Computed values

At the PBE level, Hf2ZrTiO8 in P2 (under uniaxial strain of +1.6% in the [001] direction) shows a d_max from O to its first coordination shell of 2.184 Å and a mean ε_trans of -0.597 %.

According to PET-OMat-S (machine-learned potential), Be5Fe2Al4 in C2/m (+2.4% equibiaxial strain in (001), other strain components zero) has an elastic strain energy of 13.14 meV/atom and an average in-plane stress (tensile positive) of 7.318 GPa.

According to rSCAN, Cu2HgBr4 in I-42m has a calculated band gap of 0.36 eV.

According to r2SCAN+rVV10, 1T-TiSe2 in P-3m1 (-3.6% equibiaxial strain in (0001), other strain components zero) (remark: without LO-TO splitting) has a top zone-centre optical mode of 330 1/cm.

Experimentally, AlN (F-43m) has a highest zone-centre phonon of 646 cm⁻¹ (film, infrared spectroscopic ellipsometry). At the PBE level, w-AlN (under uniaxial strain of +3.6% in the [11-20] direction) (remark: without LO-TO splitting) shows a top zone-centre optical mode of 698 1/cm.

Experiment gives MgTiO3 (R-3) a volume of 10.25 Å³/atom (diffraction). According to PBE, MgTiO3 in I4/mcm has a cell volume per atom of 10.6 Å^3/atom.

According to PBEsol, NaCl-type SnP (uniaxial strain ∥ [001]: +4.5%, transverse dimensions constant) (remark: without LO-TO splitting) has a top zone-centre optical mode of 153 1/cm.

As measured, SiS2 (Ibam) has a highest zone-centre phonon of 630 cm⁻¹ (bulk chain structure of edge-sharing tetrahedra, Raman). At the rVV10 level, orthorhombic SiS2 in Ibam (remark: without LO-TO splitting) shows a top zone-centre optical mode of 589 1/cm.

At the LDA level, InAsAl2N4 in P-42m shows a cell volume per atom of 12.5 Å^3/atom.

In the lab, TaSi2 (P6422) shows a volume of 14.47 Å³/atom (diffraction). According to SevenNet-0 (machine-learned potential), TaSi2 in Cmcm has a cell volume per atom of 15.0 Å^3/atom.

At the PBE level, FeAlNSb in P3m1 shows a density of electronic states g(E) within roughly 0.2 eV on either side of the Fermi level of 0.565 states/eV per atom and a mean Fermi speed of 5.024 10⁵ m/s.

At the PBE level, CoWP in Pnma (+1.2% biaxial strain parallel to (001)) shows a density of electronic states g(E) within roughly 0.4 eV on either side of the Fermi level of 0.630 states/eV per atom, an elastic strain energy of 4.775 meV/atom and an average in-plane stress (tensile positive) of 5.183 GPa.

According to r2SCAN, CoNiSi in F-43m (in the PtNiSi lattice) has a density of electronic states g(E) within roughly 0.2 eV on either side of the Fermi level of 1.058 states/eV per atom, a mean Fermi speed of 3.126 10⁵ m/s, a spin polarisation in the vicinity of the Fermi level of -59.14 % and a largest single-site spin moment (m_max) of 1.929 Bohr magnetons.

According to LDA, Ge5Si7 in Cm (remark: doubtful) has an electron band mass of 0.28 mₑ.

At the r2SCAN+rVV10 level, beta-MoGe2 in I4/mmm (shear strain of +1.2% between the [100] and [001] directions) shows a density of electronic states g(E) within roughly 0.2 eV on either side of the Fermi level of 0.156 states/eV per atom and a mean Fermi speed of 4.176 10⁵ m/s.

According to rev-vdW-DF2, SnMgO2 in Aem2 has an E_form of -2.02 eV per atom.

According to MACE-MPA-0 (machine-learned potential), ScNbO4 in Cmmm (in the GaNbO4 lattice) (remark: without LO-TO splitting) has a top zone-centre optical mode of 840 1/cm.

At the r2SCAN+SOC level, HfOsSi in P-62m (remark: doubtful: the average over energy may be far from the value at the Fermi level itself, and can even change the other way) shows a density of electronic states g(E) within roughly 0.2 eV on either side of the Fermi level of 0.416 states/eV per atom.

According to rev-vdW-DF2, ordered MoSe1.5Te0.5 in Imm2 has a cell volume per atom of 21.7 Å^3/atom.

At the PBEsol level, ordered In0.5Al0.5P in P-4m2 (under uniaxial strain of -3% in the [001] direction) shows a cell volume per atom of 22.5 Å^3/atom.

According to rev-vdW-DF2, Co5CuSn2 in Pmm2 has a density of electronic states g(E) within roughly 0.2 eV on either side of the Fermi level of 1.456 states/eV per atom, a spin polarisation in the vicinity of the Fermi level of -64.34 % and a largest single-site spin moment (m_max) of 1.079 Bohr magnetons.

According to PBE, ordered Ba0.5Sr0.5O in R-3m (-3% biaxial strain parallel to (0001)) has an elastic strain energy of 17.63 meV/atom and an average in-plane stress (tensile positive) of -4.806 GPa.

When unstrained FeB (Pnma) is measured, the ordered moment is 1.1 μB (for Fe, 4 K, magnetisation). According to BLYP, beta-FeB in Pnma (-1.6% biaxial strain parallel to (001)) has a density of electronic states g(E) within roughly 0.2 eV on either side of the Fermi level of 0.805 states/eV per atom, a spin polarisation in the vicinity of the Fermi level of -76.40 % and a largest single-site spin moment (m_max) of 1.156 Bohr magnetons.

In experiments on unstrained TiCo2Al (Fm-3m), the ordered moment is 0.35 μB (for Co). According to r2SCAN, TiCo2Al in P4/mmm (+3% biaxial strain parallel to (110)) has a density of electronic states g(E) within roughly 0.2 eV on either side of the Fermi level of 0.308 states/eV per atom, a mean Fermi speed of 4.561 10⁵ m/s, a spin polarisation in the vicinity of the Fermi level of 94.25 % and a largest single-site spin moment (m_max) of 0.936 Bohr magnetons.

According to HSE06, In3Al2P3As2 in Imm2 (on the lattice of Ga3Al2P3As2) has a calculated smallest valence-to-conduction band gap at the same k-point of 2.162 eV.

At the PBE+D3(BJ) level, W3NbS4Te4 in P3m1 shows an E_form of -0.55 eV per atom.

At the BLYP level, body-centered cubic Rb shows a density of electronic states g(E) within roughly 0.2 eV on either side of the Fermi level of 0.802 states/eV per atom and a mean Fermi speed of 7.810 10⁵ m/s.

Experimentally, unstrained GaAs (zincblende, F-43m) has a band gap of 1.42 eV (298 K). According to PBEsol, SC16 GaAs (+3% biaxial strain parallel to (111)) has a calculated band gap of 0.00 eV.

According to LDA, PbSiP2 in P3m1 (-1.5% equibiaxial strain in (0001), other strain components zero) has a density of electronic states g(E) within roughly 0.2 eV on either side of the Fermi level of 0.126 states/eV per atom.

According to PET-MAD-S 1.6 (machine-learned potential), YPd2Si2 in I4/mmm has a B0 of 129 GPa.

At the PBE level, In2GaAlO6 in P-6m2 (on the lattice of Sc2GaAlO6) shows an electron band mass of 0.24 mₑ.

According to LAK, Ca2CdSb in Amm2 has a density of electronic states g(E) within roughly 0.2 eV on either side of the Fermi level of 0.220 states/eV per atom and a mean Fermi speed of 5.638 10⁵ m/s.